Calculated properties

formula	space group	system	experiment	functional	remark	result
SnTiC2	R-3m	-1.2% biaxial strain in the (0001) plane	-	DFT-PBEsol	-	out-of-plane strain normal to (0001) 0.694 %
tetragonal ordered BaZr0.5Ti0.5O3	P4/mmm	under uniaxial strain of -2% in the [001] direction	-	DFT-r2SCAN	-	strain energy per atom 5.204 meV per atom; stress along the uniaxial loading direction (positive for tension) -5.933 GPa
hexagonal HfPtGe	P-62m	at p = 2 GPa	-	MACE-MPA-0 (machine-learned potential)	-	V/N 17 A^3/atom
sphalerite-type CdTe	-	under uniaxial strain of -1.6% in the [001] direction	unstrained CdTe (F-43m): band gap 1.45 eV (298 K)	DFT-HSE06	-	calculated minimum direct band gap 1.424 eV
Li2TaNbO6	R-3	-1.5% uniaxial strain along [11-20]	-	DFT-PBEsol	-	V/N 10 A^3/atom
FePtNi2	P-6m2	+2.4% uniaxial strain along [1-100]	-	LAK	-	electronic DOS in a window of about ±0.2 eV centered on the Fermi energy 1.160 states/eV per atom; mean Fermi velocity ⟨vF⟩ 2.923 10⁵ m/s; spin polarisation of the electronic states near the Fermi level -73.89 %; max. atomic spin moment ms 3.100 μB
pyrite-type RuS2	Pa-3	-	volume 14.72 Å³/atom (diffraction)	DFT-PBEsol	-	V/N 14 A^3/atom
rhombohedral BiGaSe2Te	R3m	-	-	PBE+D3(BJ)	-	V/N 27 A^3/atom
CuAlO2	P4/mmm	-	-	MACE-MPA-0 (machine-learned potential)	doubtful: it includes the strain energy of another functional's geometry	formation energy from the elements -1.4 eV atom⁻¹
Cd2HfTiO6	R3	-1% biaxial strain in the (0001) plane	-	DFT-PBEsol	-	lattice constant a 5.383 Å; c lattice constant 14.11 Å; crystal density 7.700 g/cm³; mean NN distance 2.013 Å; minimum distance from Cd to its nearest neighbors 2.190 Å; longest Cd–neighbour distance in the first coordination sphere 2.486 Å
hexagonal ordered W0.5Mo0.5SSe	P-6m2	-	-	GFN1-xTB (tight binding)	-	bulk modulus B 54 GPa
trigonal TiS2	P-3m1	(0001)-plane biaxial strain: -2.4%	-	GFN1-xTB (tight binding)	doubtful: it relaxed to a cell whose proportions differ from the given one's by over 8%; without LO-TO splitting	highest optical phonon frequency at Γ 324 1/cm
ScCd3C	Pm-3m	-	-	DFT-PBEsol	-	electronic DOS in a window of about ±0.2 eV centered on the Fermi energy 0.437 states/eV per atom
orthorhombic ordered Ga0.5Al0.5As0.5Sb0.5	Pmm2	at the lattice parameters of GaAlPSb	-	DFT-HSE06	-	calculated minimum direct band gap 1.157 eV
CsCl-type BeNi	-	-	-	AM05	without LO-TO splitting	highest optical phonon frequency at Γ 510 1/cm
hunchunite (Au2Pb)	-	(001)-plane biaxial strain: -1%	-	DFT-r2SCAN	-	strain energy per atom 1.644 meV per atom; mean in-plane stress (negative in compression) -1.184 GPa